DFT results

Formula, Space group, Case, Theory, Remark, Result, measured
tetragonal CdZnTe₂, P-4m2, -, PBEsol, -, lowest zone-center optical phonon frequency (negative if imaginary) 44.55 1/cm, -
orthorhombic SnGeO₄, Cmmm, +0.5% uniaxial deformation along [100], PBE, -, calculated band gap 0.6 eV, -
wurtzite GaP, -, -, PBE, -, average volume per atom 21 Å³ per atom, GaP (F-43m): volume 20.24 Å³/atom (diffraction)
monoclinic Ge₂Sc₂STe₄, Cm, -, PBE, doubtful, CBM effective mass 0.59 m0, -
LiNiP2O7, C2, -0.8% biaxial strain in the (100) plane, r2SCAN, -, highest spin magnetic moment among all atomic sites 0.957 μ_B; E(ε) − E(0) 1.016 meV atom⁻¹; mean biaxial stress (tension positive) -2.040 GPa, -
monoclinic NiZrGe₂Si₂, C2, -, PET-OMat-S (machine-learned potential), -, ΔEf -0.1 eV/atom, -
hexagonal RuGe, P6₃/mmc, hexagonal wurtzite as starting point, r2SCAN, -, ΔEf 0.2 eV/atom, -
trigonal MoWS₄, P-3m1, ε_biax = +0.5% in the (0001) plane, PBE+D3(BJ), -, average volume per atom 17 Å³ per atom, -